First-principles data

Ca2Mo3As3 (P-6m2) / DFT-r2SCAN / cell volume per atom 21.0 A^3/atom
C15H14N4O (P-1) / r2SCAN+rVV10 / cell volume per atom 9.1 A^3/atom
La3CSe2 (C2/c, No. 15) / r2SCAN+rVV10 / cell volume per atom 26.0 A^3/atom
Cs2Rb3InBr6 (C2/m, No. 12) / r2SCAN+rVV10 / cell volume per atom 41.6 A^3/atom
Y2Rh12As7 (P-3, No. 147) / DFT-r2SCAN / cell volume per atom 15.7 A^3/atom
Ca2Ti6O11N2 (Cm, No. 8) / DFT-r2SCAN / cell volume per atom 12.3 A^3/atom
YNi3Ga2 (P6/mmm, No. 191) / DFT-r2SCAN / cell volume per atom 14.7 A^3/atom [observed: volume = 14.99 Å³/atom (diffraction)]
YAu2In4 (P21/m, No. 11) / DFT-r2SCAN / cell volume per atom 22.7 A^3/atom
Cu8SnS8 (P-4m2, No. 115) / DFT-r2SCAN / cell volume per atom 17.7 A^3/atom
AuNp2I8 (P-1, No. 2) / r2SCAN+rVV10 / cell volume per atom 41.7 A^3/atom
europium oxyfluoride (R-3m, No. 166) / DFT-r2SCAN / cell volume per atom 14.0 A^3/atom
Na6NiF8 (Fm-3m, No. 225) / r2SCAN+U / cell volume per atom 12.7 A^3/atom
Ba2Pd4ZnGe3 (P-4m2, No. 115) / DFT-r2SCAN / cell volume per atom 21.0 A^3/atom
ordered Ga0.2Al0.8 (I4/mmm, No. 139) / DFT-r2SCAN / cell volume per atom 16.1 A^3/atom
Rb3CuF7 (P4/mbm, No. 127) / DFT-r2SCAN / cell volume per atom 16.8 A^3/atom
Ag3PtCl8 (C222, No. 21) / r2SCAN+rVV10 / cell volume per atom 24.0 A^3/atom
Ca2YScTe4 (P2/m, No. 10) / r2SCAN+rVV10 / cell volume per atom 29.1 A^3/atom
LiAc2FeO6 (Fm-3m, No. 225) / r2SCAN+U / cell volume per atom 11.8 A^3/atom
MgAu6Ga (P4/mmm, No. 123) / DFT-r2SCAN / cell volume per atom 17.3 A^3/atom
CdAlSbPo (R3m, No. 160) / r2SCAN+rVV10 / cell volume per atom 32.9 A^3/atom
Ca6PuO8 (Fm-3m) / DFT-r2SCAN / cell volume per atom 15.0 A^3/atom
La3U2Tc4 (C2/m) / DFT-r2SCAN / cell volume per atom 24.3 A^3/atom
Sr4LaO(BO3)3 (Cm, No. 8) / DFT-r2SCAN / cell volume per atom 14.6 A^3/atom
PbZrSiO5 (C2/c, No. 15) / DFT-r2SCAN / cell volume per atom 13.8 A^3/atom
Na2B2O4(OH)4·6H2O (P-1, No. 2) / r2SCAN+rVV10 / cell volume per atom 8.2 A^3/atom [observed: volume = 8.69 Å³/atom (diffraction)]
NiRh2Zn (P4/mmm, No. 123) / DFT-r2SCAN / cell volume per atom 12.8 A^3/atom
NiPt4Zn5 (P4/mmm) / DFT-r2SCAN / cell volume per atom 13.7 A^3/atom
K3Er2TmO6 (C2/m, No. 12) / DFT-r2SCAN / cell volume per atom 15.5 A^3/atom
KCu2TiCl8 (P-1) / r2SCAN+U+rVV10 / cell volume per atom 24.5 A^3/atom
Ba2Sr6PdAu (Fm-3m, No. 225) / DFT-r2SCAN / cell volume per atom 47.8 A^3/atom
ordered Rb0.2K0.8Br (Immm, No. 71) / r2SCAN+rVV10 / cell volume per atom 36.0 A^3/atom
LaYTe2 (R3m) / r2SCAN+rVV10 / cell volume per atom 31.5 A^3/atom